Computed values

Pt6GaGe [I-42m] (+0.8% biaxial strain in the (001) plane) was studied in PET-OMat-S (machine-learned potential), where its ΔE vs. the undeformed cell equals 1.091 meV/atom and its average in-plane stress (tensile positive) equals 1.398 GPa.

Within DFT-PBEsol, CaO$_{5}$Sn$_{2}$ [No. 15] is found to have a ΔH$_{f}$ of -2.03 eV atom⁻¹.

Within DFT-r2SCAN, Cd$_{8}$NbTi [No. 83] is found to have an average DOS within approximately ±0.2 eV of the Fermi level of 0.443 states/eV per atom, a spin polarisation in the vicinity of the Fermi level of -9.07 % and a largest atomic spin magnetic moment of 1.848 μ_B.

L12 Pd$_{3}$V ((001)-plane biaxial strain: +1%) was studied in PBEsol+SOC, where its total magnetic moment per atom equals 0.31 μB/atom.

YVIr2Sb2 [Pmn21] was studied in DFT-HSE06, where its density equals 10.39 g cm⁻³, its mean NN distance equals 2.554 Å, its cell length a equals 4.446 Å, its b-axis lattice constant equals 8.827 Å, its unit cell dimension c equals 6.256 Å and its V-site bond length averaged over the 4 nearest neighbours equals 2.572 Å.

Within DFT (LDA), 3R-molybdenum disulfide is found to have a hole effective mass (harmonic mean over directions) of 0.660 m₀. As measured, MoS2 (2H, P63/mmc) has a hole mass of 0.8 m_e (in the basal plane, 20 K, ARPES).

Within r2SCAN+SOC, CrMo$_{5}$Ta$_{6}$ [No. 71] ((010)-plane biaxial strain: +3%) is found to have an average DOS within approximately ±0.4 eV of the Fermi level of 0.829 states/eV per atom.

Within DFT-HSE06, chalcopyrite copper aluminum disulfide is found to have a ΔH$_{f}$ of -0.97 eV atom⁻¹.

KLaO$_{6}$Ti$_{2}$ [No. 38] (Amm2 starting geometry) was studied in DFT-PBEsol, where its ΔH$_{f}$ equals -3.19 eV atom⁻¹.

As$_{3}$Be$_{4}$Rb [No. 123] (cell parameters taken from CsBe$_{4}$As$_{3}$) was studied in DFT-PBEsol, where its conduction-band effective mass equals 0.38 m₀.

Cd$_{3}$Se$_{5}$TeZn$_{3}$ [No. 156] was studied in PET-MAD-S 1.6 (machine-learned potential), where its B$_{0}$ equals 51 GPa.

AuFe$_{2}$Sc$_{3}$ [No. 123] was studied in DFT-PBEsol, where its cell volume per atom equals 15.8 Å3/atom.

Within DFT-r2SCAN, ORb$_{2}$Sb$_{2}$Se$_{3}$ [No. 1] is found to have an elastic Debye temperature θ$_{D}$ of 122.2 K.

SnAs4Se7 [P-3m1] was studied in BEEF-vdW, where its conduction-band effective mass equals 0.16 m₀.

Within MACE-MPA-0 (machine-learned potential), FeMnPtTi [No. 47] (remark: doubtful: it relaxed to a cell whose proportions differ from the given one's by over 8%) is found to have a lowest zone-center optical phonon frequency (negative if imaginary) of 138.9 cm^-1.

ordered CdS$_{0.5}$Se$_{0.5}$ [No. 156] was studied in HSE06@PBE, where its calculated smallest valence-to-conduction band gap at the same k-point equals 1.505 eV.

BaHg$_{4}$Sb$_{2}$ [No. 12] was studied in MACE-MPA-0 (machine-learned potential), where its ΔH$_{f}$ equals -0.25 eV atom⁻¹.

AlCdCuTe$_{3}$ [No. 8] was studied in vdW-DF-cx, where its conduction-band effective mass equals 0.09 m₀.

SiSn [P-3m1] (+2% uniaxial strain along [11-20]) was studied in DFT-PBEsol, where its ΔE vs. the undeformed cell equals 3.177 meV/atom and its σ$_{uniaxial}$ (tensile > 0) equals 1.821 GPa.

C$_{4}$H$_{4}$As$_{8}$ [No. 14] was studied in rVV10, where its hole effective mass (harmonic mean over directions) equals 0.950 m₀.

Within OFR2, LuScP2 [R-3m, rhombohedral] is found to have an average DOS within approximately ±0.2 eV of the Fermi level of 0.112 states/eV per atom.

Within DFT (LDA), ordered Rb$_{0.5}$Li$_{0.5}$HBrCl [No. 5] (-2.4% axial strain in the [010] direction) is found to have a hole effective mass (harmonic mean over directions) of 1.964 m₀.

CoNbSb$_{3}$Ta [No. 24] was studied in PET-OMat-S (machine-learned potential), where its B$_{0}$ equals 122 GPa.

Within DFT-PBEsol, GeMn2F6 [P-31m] (remark: doubtful) is found to have a conduction-band effective mass of 3.48 m₀.

CuGeSm [No. 129] was studied in DFT-PBEsol (remark: not the ground state), where its cell volume per atom equals 19.6 Å3/atom.

D022 niobium trialuminide was studied in DFT-HSE06, where its average DOS within approximately ±0.2 eV of the Fermi level equals 0.118 states/eV per atom.

ordered Ti$_{0.25}$Zr$_{0.75}$SSe [No. 156] was studied in rVV10, where its B$_{0}$ equals 40 GPa.

Within DFT-PBEsol, ordered In$_{0.5}$Al$_{0.5}$S [No. 8] (cell parameters taken from InAlSe$_{2}$) is found to have an elastic Debye temperature θ$_{D}$ of 153.5 K.

BaCu$_{2}$S$_{4}$Ti [No. 23] (pressurized to 4.5 GPa) was studied in N12, where its conduction-band effective mass equals 0.51 m₀.

tetragonal strontium hafnate (+1.5% strain along [110], no Poisson relaxation) was studied in r2SCAN0, where its calculated smallest valence-to-conduction band gap at the same k-point equals 6.734 eV. Experimentally, SrHfO3 (Pnma) has a band gap of 6.1 eV (film, spectroscopic ellipsometry).

FeV [No. 129] was studied in LDA+SOC, where its average DOS within approximately ±0.2 eV of the Fermi level equals 0.723 states/eV per atom, its largest atomic spin magnetic moment equals 1.776 μ_B and its maximum absolute site-resolved orbital moment m$_{orb}$ equals 0.040 μ_B. Measurements on FeV (Pm-3m) find an ordered moment of 0.91 μB (for Fe, ordered alloy, average Fe moment).

SbSO [I4/mmm] was studied in MS0, where its average DOS within approximately ±0.2 eV of the Fermi level equals 0.052 states/eV per atom.